NiCuAl2 [P4/mmm] by BEEF-vdW → c13 119.9 GPa, c33 172.7 GPa, c44 108.4 GPa, isotropic Poisson ratio (VRH) 0.307, aggregate compressional wave velocity VP 6.157 km/s, aggregate shear-wave velocity VS 3.249 km/s
HfTa3C4 [Pm-3m] by WC (remark: doubtful: it includes the strain energy of another functional's geometry) → heat of formation -0.84 eV atom⁻¹
Hf2N [P-3m1] by SCAN (remark: doubtful: it includes the strain energy of another functional's geometry) → heat of formation -1.39 eV atom⁻¹
CsScSeTe [R3m] by r²SCAN+D3(BJ)-ATM+SOC → hole conductivity effective mass (directional harmonic mean) 0.331 m0
ordered Mg0.5Zn0.5Se [R3m], -3% biaxial strain in the (0001) plane by r²SCAN → εzz (z normal to the (0001) plane) 2.151 %
KAuSe [Cmcm] by HSE06 → theoretical direct band gap 2.974 eV
CsGaPH [P3m1] by PBEsol → bulk modulus B0 39 GPa
Hf2InN [P6_3/mmc], +3% biaxial strain in the (11-20) plane, other dimensions held by HSE06 → D(E) averaged from about 0.2 eV below to about 0.2 eV above EF 0.321 states/eV per atom, elastic strain energy 32.03 meV atom⁻¹, average in-plane stress (tensile positive) 9.523 GPa
ordered Mg0.5Cd0.25Hg0.25Te [P3m1], -1% biaxial strain in the (0001) plane by DD-r²SCANH → theoretical band gap 1.52 eV
MgF2 [Pa-3] by EV93 → theoretical direct band gap 7.949 eV [lab value: MgF2 (P42/mnm): band gap 12.0 eV]
YSc5Se3S3 [Cm] by PET-OMat-S (machine-learned potential) → atomic volume 19.8 Å³ per atom
Ca4PBiO [I4mm] by PBEsol → c13 25.48 GPa, c33 92.04 GPa, c44 32.63 GPa, isotropic Poisson ratio (VRH) 0.218, aggregate compressional wave velocity VP 4.952 km/s, aggregate shear-wave velocity VS 2.973 km/s
BaRaPd2O6 [P3m1] by r²SCAN+D3(BJ) → frequency of the lowest Γ-point optical mode (negative values denote imaginary frequencies) 62.93 cm^-1, ε∞ (isotropic average) 5.306, long-wavelength refractive index n∞ averaged over polarisation directions 2.303, extraordinary minus ordinary refractive index 0.670
Ta2NbV3Mn6 [Cmmm] by HSE06 → D(E) averaged from about 0.4 eV below to about 0.4 eV above EF 0.207 states/eV per atom
Ag4Sc [I4/m] by optPBE-vdW → D(E) averaged from about 0.2 eV below to about 0.2 eV above EF 0.391 states/eV per atom
AlBP2 [P3m1], at 1.5 GPa by HSE12 → theoretical band gap 1.33 eV
MoPt2Au [P4/mmm] by TPSS (remark: doubtful: it includes the strain energy of another functional's geometry) → heat of formation -0.23 eV atom⁻¹
ordered Ga0.25Al0.75N [R3m], +2% biaxial strain in the (0001) plane, other dimensions held by BEEF-vdW → theoretical direct band gap 2.836 eV [lab value: Ga0.25Al0.75N (alloy, wurtzite, P63mc): band gap 5.25 eV (film, 300 K, deep-UV photoluminescence)]
TiTaCr4 [F-43m], +2% biaxial strain in the (110) plane, other dimensions held by MACE-MPA-0 (machine-learned potential) → elastic strain energy 14.11 meV atom⁻¹, average in-plane stress (tensile positive) 7.917 GPa
ordered Hf0.5Ti0.5Au [P4mm], at 5 GPa by PBEsol (remark: without LO-TO splitting) → highest phonon wavenumber at q = 0 (without LO–TO splitting) 267 cm^-1
Pb5HgSe4Te2 [P-6m2] by PBEsol → theoretical band gap 0.00 eV
MgCd2ZnSe4 [R3m] by SevenNet-0 (machine-learned potential) → c44 13.97 GPa, isotropic Poisson ratio (VRH) 0.346, aggregate compressional wave velocity VP 3.819 km/s, aggregate shear-wave velocity VS 1.854 km/s, θD from the mean sound velocity 205.3 K
NaY2AgSe4 [P2/m] by MS2 (remark: doubtful: it includes the strain energy of another functional's geometry) → heat of formation -1.53 eV atom⁻¹
ZrPtSi [F-43m] by r²SCAN (remark: doubtful) → orientation-averaged phonon thermal conductivity at 300 K 14.80 W/m-K, κl,avg (300 K, no isotope scattering) 15.19 W/m-K
CsKPdBr4 [I-4m2] by PBEsol → static εr 6.8
AgMgSbO4 [I-4] by MACE-MPA-0 (machine-learned potential) → c44 14.83 GPa, isotropic Poisson ratio (VRH) 0.372, aggregate compressional wave velocity VP 3.741 km/s, aggregate shear-wave velocity VS 1.688 km/s, θD from the mean sound velocity 216.7 K
α-quartz SiO2 [P3221] by r²SCAN → GH 44.62 GPa, aggregate Young's modulus Y (VRH) 96.98 GPa, relative energy vs. the P41212 polymorph -6.19 meV atom⁻¹, isotropic Poisson ratio (VRH) 0.087, aggregate compressional wave velocity VP 6.123 km/s [lab value: shear modulus 45 GPa (quartz, isotropic polycrystalline average), Young's modulus 76 GPa (quartz, single crystal, whisker, tensile along whisker axis), Poisson's ratio 0.08 (quartz), longitudinal speed of sound 6.02 km/s (Voigt-Reuss-Hill average of measured elastic constants)]
TaRuAl [I4mm] by r²SCAN → ρ(300 K) 28.6 micro-ohm cm
Pb2Sn2S3Se [R-3m] by PET-OMAD-S (machine-learned potential) → heat of formation -0.50 eV atom⁻¹
TiAlNb2O8 [C222] by r²SCAN → theoretical band gap 0.00 eV
ordered CdS0.75Se0.25 [Cm] by PBEsol (remark: doubtful) → ε∞ (isotropic average) 6.640, long-wavelength refractive index n∞ averaged over polarisation directions 2.577 [lab value: CdS0.75Se0.25 (alloy, P63mc): refractive index 2.32 (film, transmission)]
WZrC2 [P-6] by optB86b-vdW → D(E) averaged from about 0.4 eV below to about 0.4 eV above EF 0.529 states/eV per atom